Calculated properties

* In3PAs2 (space group Imm2), (100) surface, 6.4 Å film: DFT-LDA computed electronic band gap 0.50 eV [experiment: bulk In3PAs2 (alloy, F-43m): band gap = 0.7 eV (0 K, transmission edge and photoluminescence)]
* ordered K₀.₅Li₀.₅Br (space group Cmcm): mBEEF electron effective mass 0.42 m_0
* MgPbSnS3 (space group P3m1), (11-20) surface, 9.9 Å film: r2SCAN meta-GGA electron affinity 3.48 eV
* NbPtSi (space group Pnma), Co substituting for Pt, 25% Co: r2SCAN+SOC density of states N(E) averaged over approximately E_F ± 0.4 eV 0.524 states/eV per atom